Simulation summary

crystal  space group  case  expt.  functional  remark  result
yttrium-doped wurtzite GaN (41.7% of cation sites)  -  fully relaxed, one Ga28Y20N48 SQS, uniform switching through the layered hexagonal (P6_3/mmc) structure  -  r2SCAN+rVV10  not checked against measurements  energy barrier to polarisation reversal, ΔEb 179.5 meV per formula unit; energy of the polarization-reversed state with respect to the starting state, for a fixed dopant arrangement -9.3 meV per formula unit
AsCuHfSi  P4/nmm  geometry optimized at the r²SCAN level  -  GGA-PBEsol  -  ρ₀λ product along a (constant mean free path approximation) 22.4 ×10⁻¹⁶ Ω m²; ρλ along the c axis at constant λ 64.3 ×10⁻¹⁶ Ω m²; ρλ product (constant mean free path, from the direction-averaged conductivity) 28.6 ×10⁻¹⁶ Ω m²
Ir  Fm-3m  Ag substitutional  -  RPBE + defect scattering theory  -  residual resistivity per atomic percent in the dilute limit 3.31 μΩ cm per at.%
the product complex of the gas-phase silylation Ru(acac)2(CO)2 + Si2H6 → Ru(SiH3)(acac)(CO)2 + SiH3OC(CH3)(CHC(CH3)(O))  -  singlet; acac: acetylacetonate  -  PW6B95-D3(BJ)//ωB97X-D3(BJ)  not checked against measurements  relative enthalpy ΔH at 298 K (isolated reactants taken as zero) -74.0 kJ mol⁻¹
free-standing (010) slab of monoclinic (P21/c) HfO2 with 7 cation layers  -  uncovered surfaces  -  one-shot HSE06 on r2SCAN+rVV10 orbitals and geometries  not checked against measurements; the k-mesh can miss a band edge  average ionization potential of the two surfaces 9.09 eV; electron affinity E_vac − EC (avg. of both sides) 3.50 eV; theoretical band gap Eg (counting any surface states) 5.59 eV
TiSi2 thermal ALD (TiI4 → SiH4 → H2) on Si-terminated C54-TiSi2(111)  -  doses: 10 Pa for 2 s then 100 Pa for 10 s then 100 Pa for 10 s, with 5 s purges  -  a mean-field microkinetic model on rev-vdW-DF2 (worse than guessing on published processes)  this model missed its lab check; some by-products' volatility is assumed; saturation is unsure, as dense layers rebuild the surface; no growth of TiSi2; that may be false, as this functional puts deposition too far uphill; not yet steady  net per-cycle Si growth at 100 °C 0.00 atoms/nm²; net per-cycle Ti growth at 100 °C 0.00 atoms/nm²
solid Ga(acac)(Me)2  -  molecular crystal, space group P-1, 2 formula units per primitive cell, hypothetical packing copied from the In analogue  -  rev-vdW-DF2  this method missed its lab check on differences between like compounds; probably too high, as the crystal has no thermal expansion or disorder  entropy of sublimation at 298 K and 1 bar 215 J/(mol K)
amorphous InZnO_x (In/Zn = 1/3)  -  in the absence of defects  -  r²SCAN  such values missed their lab check; a learned potential made the glass  site- and sample-averaged magnitude of the quadrupolar coupling C_Q for ¹⁷O (4 quenched samples) 2.41 MHz; average absolute oxygen-17 quadrupole coupling constant C_Q (smallest of 4 quenched samples) 2.33 MHz; largest site-averaged ¹⁷O C_Q magnitude among 4 quenched models 2.58 MHz; scatter (1σ) of the mean size of the quadrupole coupling C_Q of ¹⁷O (over 4 quenched samples) 0.12 MHz; mean size of the quadrupole coupling C_Q of ⁶⁷Zn (mean over 4 quenched samples) 20.6 MHz; mean size of the quadrupole coupling C_Q of ⁶⁷Zn (lowest of 4 quenched samples) 19.7 MHz
gas-phase dissociation ZnCl(OiPr)⁻ → Zn(OiPr)⁻ + Cl  -  -  -  ωB97M-V//ωB97X-D3(BJ)  not checked against measurements  dissociation energy at 0 K 3.55 eV
1H-AlCaSi  -  -  a = 4.196, c = 4.414 Å (hexagonal 1H, flat AlSi planes, single crystal, synchrotron x-ray and neutron diffraction)  GGA-PBEsol  -  a 4.183 Å; unit-cell parameter c 4.283 Å
24-formula-unit anatase TiO2 cell containing 2 Ga_Ti and 1 oxygen vacancy (V_O)  -  most stable of the configurations tested, unstressed  -  r2SCAN+rVV10  this method missed its lab check; these methods wrongly put other TiO2 phases below rutile  relative phase energy E − E(rutile) 6.2 meV per formula unit
*CH3N(CH3)CH2CN(CH3)CH3 + *O → *CH3N(CH2)CH2CN(CH3)CH3 + *OH on Ni(111)  -  -  -  harmonic transition-state theory on optB88-vdW//rev-vdW-DF2  the same calculation in rev-vdW-DF2 missed its lab check on barriers; close to its periodic image, so may depend on the cell's size  lg(kf/s⁻¹) at 200 °C, site-normalised, unit coverages -1.1; lg(kf/s⁻¹) at 300 °C, site-normalised, unit coverages 1.4; lg(kf/s⁻¹) at 400 °C, site-normalised, unit coverages 3.1; log10 of the reverse reaction rate per site in s⁻¹ at unit coverages and 300 °C 2.3
a-InGaZnO4 (cooling rate 270 K/ps)  -  O atom (bonded to 2 In and 1 Ga; 3.15 Å from the defect) at an O vacancy (charge 0; the missing O was bonded to 2 In, 1 Ga and 1 Zn; nearest metals Zn at 1.8 Å, In at 1.9 Å, In at 2.7 Å, Ga at 3.3 Å and Ga at 3.5 Å)  -  r²SCAN  such values missed their lab check; a learned potential made the glass; includes a lasting rearrangement of the glass  nuclear quadrupole coupling constant C_Q of ¹⁷O 5.53 MHz; EFG asymmetry parameter η 0.29
a-InGaZnO (In:Ga:Zn = 2:1:2)  -  H atom (neighbours Zn at 1.78 Å (which has 4 O), In at 2.18 Å (4 O); nearest O at 2.37 and 2.42 Å) with the most spin in its sphere at an O vacancy holding two H (charge +1; as two H on metals; the missing O was bonded to 3 In and 1 Zn; nearest metals In at 2.0 Å, Zn at 2.1 Å, In at 2.3 Å, In at 2.5 Å and Zn at 3.6 Å)  -  LAK on r2SCAN geometries  a learned potential made the glass; the structure isn't a minimum in HSE06; this form is never the stable one in HSE06  ¹H Fermi contact hyperfine coupling 739 MHz; smallest-magnitude principal value of the ¹H hyperfine tensor 736 MHz; second-strongest principal hyperfine coupling to the hydrogen-1 nucleus 740 MHz; strongest principal hyperfine coupling to the hydrogen-1 nucleus 740 MHz
Si(CH3)(CHCH2)* dissociation into SiCH3* and CH2CH* on Cu(111)  -  -  -  rev-vdW-DF2  this method missed its lab check; the saddle has no imaginary mode on a rigid slab  transition-state energy relative to the adsorbed reactant 0.65 eV
alpha-quartz GeO2  P3121  Ru on the Ge site  -  HSE  -  shortest Ru–O bond length, q = 0 1.81 Å; off-center displacement of Ru (charge state 0) 0.30 Å; shortest Ru–O bond length, q = -1 1.92 Å; off-center displacement of Ru (charge state -1) 0.40 Å; shortest Ru–O bond length, q = -2 1.79 Å; off-center displacement of Ru (charge state -2) 0.71 Å
hexagonal Laves phase Be2Re  -  geometry optimized at the r²SCAN level  -  HSE06 + Boltzmann transport with a constant mean free path  not checked against measurements  relative resistivity change in a transverse magnetic field (orbital effect, averaged over three axes, B times mean free path of 100 T nm) 1.2 %; relative resistivity change in a transverse magnetic field (orbital effect, averaged over three axes, B times mean free path of 1000 T nm) 38 %; longitudinal orbital magnetoresistance Δρ/ρ at Bℓ = 100 T nm, averaged over three axes 0.63 %; longitudinal orbital magnetoresistance Δρ/ρ at Bℓ = 1000 T nm, averaged over three axes 14 %
near-interfacial V_O in an amorphous HfO2/InGa3Zn2O8 bilayer, both layers amorphous  -  within non-crystalline InGa3Zn2O8, 0.7 Å from interface no. 1  -  HSE  one site in one model; one charge is only metastable; the glass itself may hold the carrier; a nearby site is lower; a lower state of another sort isn't counted; a lower structure may be missing; this method missed its lab check  defect level (+2/0) above EV of a-InGa3Zn2O8 3.06 eV
near-interface Si dangling-bond defect backed by one N and two C at nitrided SiO$_{2}$ on 4H-SiC(11$\bar{2}$0)  -  0.6 Å into the 4H-SiC from interface 1, total charge -1, reaction: Si-H + H in a bond of the channel → bare Si + H2  -  r²SCAN  one path at one site in one model; the same calculation in HSE06 missed its lab check  ΔE_rxn -1.33 eV
gas-phase oxidative addition Ru(C2H5)Cp(CO) + Si2H6 → Ru(C2H5)(SiH3)2Cp(CO)  -  -  -  ωB97X-D3(BJ)  the bond is only partly broken in the product  internuclear distance R(Si–Si) of the broken bond in the product structure 2.80 Å; residual Mayer bond order of the cleaved Si-Si bond in the product 0.21; Ru-Si distance (shorter new bond in the product) 2.39 Å; Ru-Si Mayer bond order (shorter new bond in the product) 0.77; Ru-Si distance (longer new bond in the product) 2.40 Å; Ru-Si Mayer bond order (longer new bond in the product) 0.77
dehydrated amorphous SiO2 with strained, exposed Si sites and 1.4 free OH/nm²  -  C atom (in C3H9Si; bonded to 3 H and Si; one of 3 alike) of the adsorbed product of the step O-H* + SiMe3(NMe2) → O-SiMe3* + HNMe2, at a coverage of 0.69/nm²  -  r2SCAN on r2SCAN+rVV10 geometries  one small patch, and a learned potential made the glass; the surface is metastable, as it has a lower form; the product may have lower forms  Bader charge on C in the ground state -0.77 e; final-state partial charge on C from Bader analysis, including the charge of the core hole -1.37 e; screening electrons gained by the adsorbate with the core hole (Bader count, which overstates charge transfer) 0.06; range (max − min) of C 1s shifts over like atoms in the initial-state approximation 0.08 eV
Be12Mo  I4/mmm  geometry optimized at the r²SCAN level  -  r2SCAN with spin–orbit coupling + Boltzmann transport with a constant mean free path  the same calculation in r2SCAN missed its lab check; the mean Hall coefficient's sign depends on the scattering that is assumed  ordinary RH at 295 K (H ∥ a, low-field limit, negative if electron-like) -1.03 ×10⁻¹⁰ m³/C; ordinary weak-field Hall coefficient at 295 K with the field along the c axis (negative for electron-like carriers) 0.846 ×10⁻¹⁰ m³/C; low-field ordinary Hall constant at 295 K, averaged over field directions (positive if hole-like) -0.408 ×10⁻¹⁰ m³/C
Zr5Pb3Sn  P63/mcm  r2SCAN structure  -  r²SCAN  -  vF (Fermi-surface average) 3.96 ×10⁵ m/s
gas-phase dissociation iBu⁺ (rearranged) → C3H6 + CH3⁺  -  parent molecule: isobutyl radical  -  ωB97M-V//ωB97X-D3(BJ)  not checked against measurements  dissociation energy at 0 K 4.31 eV